First-principles data

GGA-PBEsol run on orthorhombic NbWV₂O₈ (space group Pmmm, orthorhombic) finished: net magnetic moment = 0.3 μB/atom
GGA-PBEsol run on C14 Laves phase NbFe2 (space group P63/mmc), -4.5% biaxial strain in the (0001) plane (remark: doubtful) finished: net magnetic moment = 0.2 μB/atom
r²SCAN run on CaCr2Ge2O8 (space group P-3c1) finished: net magnetic moment = 0.0 μB/atom
optB88-vdW run on trigonal TiVS₂Se₂ (space group P3m1, trigonal) finished: net magnetic moment = 0.1 μB/atom
r²SCAN run on cubic NiCl₂ (space group Fm3̄m, cubic) finished: net magnetic moment = 0.7 μB/atom
GGA-PBE run on cubic Mn₃AlC (space group Pm3̄m, cubic), -2.4% strain along the [110] axis, no transverse cell relaxation finished: net magnetic moment = 0.8 μB/atom; vs experiment: unstrained Mn3AlC (cubic perovskite, Pm-3m): saturation moment per atom 0.75 μB
DFT-LDA run on tetragonal CaMnSi (space group P4/nmm, tetragonal) finished: net magnetic moment = 0.6 μB/atom
PBE+D3(BJ) run on orthorhombic AlVAs₂I₂ (space group Amm2, orthorhombic), uniaxial strain ε = +1.5% along [100] finished: net magnetic moment = 0.0 μB/atom
PBE+U run on tetragonal BaGd₂PdO₅ (space group P4/mbm, tetragonal) finished: net magnetic moment = 1.6 μB/atom
HSE run on CuZn2As2O8 (space group P-1), +2.25% biaxial strain in the (010) plane finished: net magnetic moment = 0.1 μB/atom
GGA-PBEsol run on cubic HfCo₂ (space group Fd3̄m, cubic), (001)-plane biaxial strain: -1% (remark: doubtful) finished: net magnetic moment = 0.2 μB/atom
r²SCAN run on orthorhombic K₃CoNiO₄ (space group Cmcm, orthorhombic) finished: net magnetic moment = 0.2 μB/atom
r²SCAN run on cubic Ti₃Sn (space group Fm3̄m, cubic) finished: net magnetic moment = 0.5 μB/atom
vdW-DF-C09 run on monoclinic HFeO₂ (space group Cm, monoclinic) finished: net magnetic moment = 0.0 μB/atom
r²SCAN run on T′-Pr₂CuO₄, (001)-plane biaxial strain: +1% finished: net magnetic moment = 0.5 μB/atom
GGA-PBEsol run on monoclinic PdFe (space group C2/m, monoclinic), in the NiFe lattice finished: net magnetic moment = 1.4 μB/atom; vs experiment: unstrained PdFe (alloy, Fm-3m): saturation moment per atom 1.685 μB (magnetic induction)
WC run on orthorhombic MnSO₄ (space group Cmcm, orthorhombic), ferromagnetically ordered finished: net magnetic moment = 0.8 μB/atom
GGA-PBE run on orthorhombic TaTiO₄ (space group Cmmm, orthorhombic), in the TaNbO₄ lattice finished: net magnetic moment = 0.1 μB/atom
PBE+U run on Mn2BiAsO6 (space group Cmc21) finished: net magnetic moment = 0.0 μB/atom
GGA-PBEsol run on tetragonal MnCoNi₆ (space group P4/mmm, tetragonal), uniaxial strain ε = +1% along [001] finished: net magnetic moment = 1.1 μB/atom
PBEsol+U run on rhombohedral NaCrSe₂ (space group R3̄m, rhombohedral), uniaxial strain ε = +1.5% along [11̄00] finished: net magnetic moment = 0.8 μB/atom; vs experiment: unstrained NaCrSe2 (R-3m): saturation moment per atom 0.75 μB (single crystal, in a saturating field, 2 K, SQUID magnetometry)
GGA-PBEsol run on NiO₈Cl₂, 2D sheet, strained -0.5% along both in-plane axes finished: net magnetic moment = 0.2 μB/atom
GGA-PBE run on orthorhombic HfZr₂VN₄ (space group Pmm2, orthorhombic), AFM, alternating (001) planes finished: net magnetic moment = 0.0 μB/atom
GGA-PBE run on rhombohedral Cu₅NiO₈ (space group R3̄m, rhombohedral) finished: net magnetic moment = 0.3 μB/atom
GGA-PBEsol run on orthorhombic VNbO₄ (space group Cmmm, orthorhombic) finished: net magnetic moment = 0.3 μB/atom
DFT-LDA run on B2 NiMn (space group Pm-3m) finished: net magnetic moment = 2.1 μB/atom
PBE+rVV10L run on L12 NiPt₃ (space group Pm3̄m, cubic) finished: net magnetic moment = 0.0 μB/atom
GGA-PBEsol run on RuFeCS, 2D sheet finished: net magnetic moment = 0.2 μB/atom
GGA-PBEsol run on tetragonal Ti₄Cu₅Ni (space group P4/mmm, tetragonal), in the Ti₄Co₅Ni lattice (remark: doubtful) finished: net magnetic moment = 0.3 μB/atom
r²SCAN run on NaMnTiO4 (space group Pnma) finished: net magnetic moment = 0.0 μB/atom
GGA-PBEsol run on cubic Eu₂SrIrO₆ (space group Fm3̄m, cubic) finished: net magnetic moment = 1.4 μB/atom
GGA-PBEsol run on orthorhombic MnCoPtNi (space group Pmmm, orthorhombic), +3% equibiaxial strain in (001), other strain components zero finished: net magnetic moment = 1.5 μB/atom